Computed values

compound; symmetry; case; method; remark; result; lab value
LaAuIn2Si; Imm2, orthorhombic; -; MS1; doubtful: it includes the strain energy of another functional's geometry; E_f -0.43 eV/atom; -
Pd; R-3m, rhombohedral; -; GFN1-xTB (tight binding); -; total energy with respect to the face-centered cubic phase 14.04 meV atom⁻¹; -
fct CoPt; -; +1.2% uniaxial strain along [110]; PBEsol; -; magnetic moment per atom 1.12 Bohr magnetons per atom; unstrained CoPt (P4/mmm): net moment = 1.2 μB/atom
BaLuIn2; P4/mmm; -; HSE06; without LO-TO splitting; highest Γ-point phonon frequency 107 cm⁻¹; -
MgCd4ZnTe6; P3m1, trigonal; -; PET-MAD-S 1.6 (machine-learned potential); -; average volume per atom 33.8 Å3/atom; -
SrTa2Si2C; P4/mmm, tetragonal; -; r2SCAN; -; product of resistivity and electron mean free path along the c direction 61.46 10⁻¹⁶ Ω m²; -
PdCuSi2; P4/mmm, tetragonal; -; SCAN+rVV10; doubtful: it includes the strain energy of another functional's geometry; E_f 0.00 eV/atom; -
Al3As2Sb; Pmn21, orthorhombic; -; revTPSS; doubtful: it includes the strain energy of another functional's geometry; E_f -0.31 eV/atom; -
TaBSe; R-3m, rhombohedral; -; vdW-DF2; doubtful: it includes the strain energy of another functional's geometry; E_f -0.55 eV/atom; -
SrHfV2O8; C2/m, monoclinic; -; PBEsol; -; "lowest zone-centre optic mode frequency (negative when imaginary) 38.90 cm⁻¹; average high-frequency dielectric constant 3.878; static refractive index n(0) averaged over directions 1.969"; -
InS; R3m, rhombohedral; -; HSE06+D3(BJ); -; theoretical band gap 1.70 eV; InS (orthorhombic, Pnnm): band gap = 1.9 eV
ZnZr2N; R-3m, rhombohedral; -; PBEsol; -; "lowest zone-centre optic mode frequency (negative when imaginary) 123.5 cm⁻¹; phonon resistivity ρph perpendicular to c at T = 300 K 39.54 μΩ-cm; phonon-limited resistivity along the c axis at 300 K 53.00 μΩ-cm; electron-phonon coupling constant λ 0.591; electron mean free path λ (300 K) 3.649 nm"; -
Ta2Ru; P4/mmm, tetragonal; -; PBEsol; -; average volume per atom 16.2 Å3/atom; -
MgZr2Au3; P4/mmm; on the lattice of MgTi2Au3; HISS; -; theoretical band gap 0.00 eV; -
ZrOsGa; P-62m, hexagonal; -; HSE06; -; average volume per atom 16.3 Å3/atom; -
SnGe2STe2; Cm, monoclinic; -; HSE06; -; theoretical band gap 0.55 eV; -